Computed values

At the PBEsol level, Ba2NiPtRu2Ge4 (space group P-4m2, No. 115) (2 + 2 superlattice) shows a formation energy per atom of -0.55 eV per atom.
At the mBEEF level, eta-AuSn4 (space group Ccce, No. 68) (remark: doubtful: it includes the strain energy of another functional's geometry) shows a formation energy per atom of -0.08 eV per atom. Experiment gives AuSn4 (Aea2) a formation enthalpy of -39.5 kJ/mol (by solution calorimetry).
At the SOGGA level, Gd4BiSbO4 (space group P4/mmm, No. 123) (1 + 1 superlattice) (remark: doubtful: it includes the strain energy of another functional's geometry) shows a formation energy per atom of -2.72 eV per atom.
According to HSE06, Hf2OsIn3 (space group P63/mmc, No. 194) has a formation energy per atom of -0.04 eV per atom.
At the PBEsol level, FeCoNi2 (space group P4/mmm, No. 123) shows a formation energy per atom of -0.06 eV per atom.
According to PBEsol, Li2Nb2FeRuPb2 (space group P-4m2) (1 + 1 superlattice) has a formation energy per atom of -0.04 eV per atom.
At the PBEsol level, DyAsO4 (space group I41/amd, No. 141) shows a formation energy per atom of -2.36 eV per atom.
According to PET-OMAD-S+D3(BJ) (machine-learned potential), BaCaZn2Bi2H2 (space group Pm, No. 6) (1 + 1 superlattice) has a formation energy per atom of -0.54 eV per atom.
According to MACE-MPA-0 (machine-learned potential), Zr4IrCu (space group P4/mmm, No. 123) has a formation energy per atom of -0.36 eV per atom.
According to revTPSS, Sr2Ag4ZnGe3 (space group P-4m2, No. 115) (remark: doubtful: it includes the strain energy of another functional's geometry) has a formation energy per atom of -0.28 eV per atom.
According to PBEsol, AuIn4Sb (space group R-3m, No. 166) has a formation energy per atom of -0.08 eV per atom.
According to PBEsol, MnFe (space group Cmcm, No. 63) has a formation energy per atom of 0.00 eV per atom.
At the r²SCAN level, Mg2Cd4S4TeSe (space group Cm, No. 8) shows a formation energy per atom of -0.98 eV per atom.
According to PBEsol, La2AlFeO6 (space group Fm-3m, No. 225) (1 + 1 superlattice) (remark: doubtful: the run may have ended in a false, metastable or unconverged electronic or spin state) has a formation energy per atom of -2.89 eV per atom.
At the r²SCAN level, Pb2Si5Ge5 (space group Pm, No. 6) (1 + 1 superlattice) shows a formation energy per atom of 0.18 eV per atom.
At the HSE06 level, Ir2In3 (space group P-3m1, No. 164) shows a formation energy per atom of -0.25 eV per atom.